Simulation summary

ZrGeTe (#129), uniaxial [001] strain of -2.4% by r2SCAN+rVV10 (remark: without LO-TO splitting) -> ω_max(Γ) 249 cm^-1
Cs2SnCl6 (cesium tin(IV) chloride) (#225), P = 1 GPa by CHGNet 0.3.0 (machine-learned potential) (remark: without LO-TO splitting) -> ω_max(Γ) 292 cm^-1; vs experimental value: Cs2SnCl6 (vacancy-ordered double perovskite, Fm-3m) at ambient pressure: highest zone-centre phonon 308 cm⁻¹ (powder, Raman spectroscopy)
Sn3CuAu2 (#8) by PET-OMat-S (machine-learned potential) (remark: without LO-TO splitting) -> ω_max(Γ) 206 cm^-1
Sn4InCuAu2 (#31) by PET-MAD-S 1.6 (machine-learned potential) (remark: without LO-TO splitting) -> ω_max(Γ) 194 cm^-1
Sr3Ga (Fm-3m) by DFT (LDA) (remark: without LO-TO splitting) -> ω_max(Γ) 120 cm^-1
Y3Sc4AlN8 (Pmmm) by DFT (PBEsol) (remark: without LO-TO splitting) -> ω_max(Γ) 681 cm^-1
NaCdSb (Pnma), +1.6% biaxial strain in the (001) plane by DFT (r2SCAN) (remark: without LO-TO splitting) -> ω_max(Γ) 152 cm^-1
GeSi2 (C2/m), +1.5% biaxial strain in the (001) plane by GFN1-xTB (tight binding) (remark: without LO-TO splitting) -> ω_max(Γ) 417 cm^-1
CaPbTi2O6 (I4mm) by MACE-MPA-0 (machine-learned potential) (remark: without LO-TO splitting) -> ω_max(Γ) 785 cm^-1
ordered GaP0.5As0.25Sb0.25 (#25) by DFT (PBE) (remark: without LO-TO splitting) -> ω_max(Γ) 323 cm^-1
Sn (tin) (#194) by DFT (PBE) (remark: without LO-TO splitting) -> ω_max(Γ) 180 cm^-1; vs experimental value: Sn (beta-Sn, body-centred tetragonal, I41/amd): highest zone-centre phonon 125.1 cm⁻¹ (300 K, Raman scattering)
HfSi (hafnium monosilicide) (#65) by DFT (LDA) (remark: without LO-TO splitting) -> ω_max(Γ) 324 cm^-1
ordered W0.5Mo0.5S2 (#187) by rev-vdW-DF2 (remark: without LO-TO splitting) -> ω_max(Γ) 460 cm^-1
TlCr2 (#139), under uniaxial strain of +1.5% in the [001] direction, other dimensions fixed by DFT (PBEsol) (remark: without LO-TO splitting) -> ω_max(Γ) 331 cm^-1
InTi3N4 (#221) by PET-OMat-S (machine-learned potential) (remark: without LO-TO splitting) -> ω_max(Γ) 621 cm^-1
BiInS2 (#187) by DFT (PBE) (remark: without LO-TO splitting) -> ω_max(Γ) 276 cm^-1